Calculated properties

compound; space group; system; measured; method; remark; average volume per atom [Å³ per atom]
PdNiCuSn; Pmmm; -; -; SevenNet-0 (machine-learned potential); -; 14.6
Ta₂V₃W; R3̄m; (112̄0)-plane biaxial strain: +1%; -; PBEsol; -; 15.4
Sc₃InAl₂N₆; Amm2; uniaxial strain ∥ [010]: +1.2%; -; PBEsol; -; 10.6
Ti2Pt2InSb; I-42d; +2.4% biaxial strain in the (001) plane; -; PBEsol; -; 19.9
Co₂AgAl; P4/mmm; -; -; PBEsol; -; 12.6
Ca8CoNi3; Pm; -; -; r2SCAN; -; 29.6
BaScCuSe3; Cmcm; +1.5% uniaxial strain along [100]; -; SevenNet-l3i5 (machine-learned potential); -; 24.7
TiAuGa; P-6m2; -; -; AM05; -; 16.1
TiAu₆In; C2/m; -; -; r2SCAN; -; 17.7
Tl₂Cu₂ZrSe₄; C2/m; (001)-plane biaxial strain: +1%; -; r2SCAN; -; 23.9
Ta₂Ir; I4/mmm; uniaxial strain ∥ [001]: -2%; -; PBEsol; -; 16.5
MnCu₃Te₂Se₂; Cmm2; -; -; r2SCAN; -; 23.3
VPd₅; Cmmm; (100)-plane biaxial strain: -2.4%; -; SOGGA; -; 13.8
Ti₂CoAl₃; P6₃/mmc; -; -; EAM (force field); doubtful: it relaxed to a cell whose proportions differ from the given one's by over 8%; 16.0
BiNi₈CuSn₂; P3m1; -; -; r2SCAN+rVV10; -; 12.9
CuPAsN; I212121; -; -; PET-OMat-S (machine-learned potential); -; 14.8
MoAu₃; I4/mmm; -; -; EAM (force field); doubtful: it relaxed to a cell whose proportions differ from the given one's by over 8%; 17.2
indium antimonide; Cmcm; -; InSb (F-43m): volume = 34.12 Å³/atom (diffraction); PBEsol; -; 27.0
germanium selenide; P6₃/mmc; (101̄0)-plane biaxial strain: -1.2%; unstrained GeSe (Pnma): volume = 22.91 Å³/atom (diffraction); MACE-MPA-0 (machine-learned potential); -; 22.9
VSnPt₂S₈; P3m1; -; -; optPBE-vdW; -; 20.7
ZrPt₇; Fm3̄m; uniaxial strain ∥ [111]: -1.5%; -; GFN1-xTB (tight binding); -; 18.2
Ti4N3SO; Cm; -0.8% biaxial strain in the (001) plane; -; r2SCAN; -; 11.7
Zr₃NbAl₂C₂; P3m1; -; -; r2SCAN; -; 16.6
La₃Rh₄Ge₄; Immm; (001)-plane biaxial strain: -1.5%; -; PET-OMAD-S (machine-learned potential); -; 19.6